## BiBr<sub>6</sub>Cs<sub>2</sub>Li [#225], ε_[111] = +1%, uniaxial
DFT (PBEsol) results
hole conductivity effective mass (directional harmonic mean): 1.446 m0
ΔE vs. the undeformed cell: 0.234 meV/atom
uniaxial stress σ (positive in tension): 0.242 GPa

## C<sub>5</sub>Si<sub>4</sub>Ti [#160], -1% biaxial strain parallel to (0001)
DFT (PBEsol) results
hole conductivity effective mass (directional harmonic mean): 0.800 m0
ΔE vs. the undeformed cell: 3.551 meV/atom
average in-plane stress (σ<sub>xx</sub> + σ<sub>yy</sub>)/2 (tensile > 0): -5.305 GPa

## InAl2P3 [P3m1], -2.4% biaxial strain in the (0001) plane
DFT (PBEsol) results
hole conductivity effective mass (directional harmonic mean): 0.306 m0
ΔE vs. the undeformed cell: 13.71 meV/atom
average in-plane stress (σ<sub>xx</sub> + σ<sub>yy</sub>)/2 (tensile > 0): -4.274 GPa

## GeN<sub>2</sub>OTi [#9], [001], [100] shear strain component = +2.25%
WC results
hole conductivity effective mass (directional harmonic mean): 1.991 m0

## β-O<sub>7</sub>V<sub>2</sub>Zn<sub>2</sub> [#12], ε_[100] = -3.6%, uniaxial
r2SCAN meta-GGA results
remark: doubtful
hole conductivity effective mass (directional harmonic mean): 2.982 m0
ΔE vs. the undeformed cell: 3.786 meV/atom

## Mo<sub>2</sub>SSe<sub>3</sub>, 2D slab, under an in-plane biaxial strain of -1.6%
GFN1-xTB (tight binding) results
remark: doubtful
hole conductivity effective mass (directional harmonic mean): 1.111 m0

## Li<sub>8</sub>OSe<sub>3</sub> [#221], cell parameters taken from Li<sub>8</sub>S<sub>3</sub>O
r2SCAN meta-GGA results
hole conductivity effective mass (directional harmonic mean): 0.803 m0

## SeTeW, 2D slab, -1% in-plane uniaxial strain perpendicular to the shortest lattice vector
GLLB-SC results
hole conductivity effective mass (directional harmonic mean): 0.449 m0

## S<sub>2</sub>W [#194], +2.4% biaxial strain parallel to (0001)
MS2 results
hole conductivity effective mass (directional harmonic mean): 0.547 m0
measured: S2W (single layer, P63/mmc): hole mass 0.39 m_e (monolayer, film, 300 K, parabolic fit of ARPES bands)

## Zn2SeTe [P3m1]
PBEsol+U results
hole conductivity effective mass (directional harmonic mean): 0.217 m0
G<sub>VRH</sub>: 24.88 GPa
modulus of elasticity (Hill average): 64.92 GPa
C<sub>11</sub>: 90.31 GPa
C<sub>12</sub>: 41.06 GPa

## Al<sub>2</sub>AsO<sub>8</sub>P [#16], -1.6% biaxial strain parallel to (100)
optB88-vdW results
remark: doubtful
hole conductivity effective mass (directional harmonic mean): 4.445 m0

## MgO<sub>3</sub>Zn<sub>2</sub> [#44], P = 20 GPa
DFT (PBE) results
hole conductivity effective mass (directional harmonic mean): 0.748 m0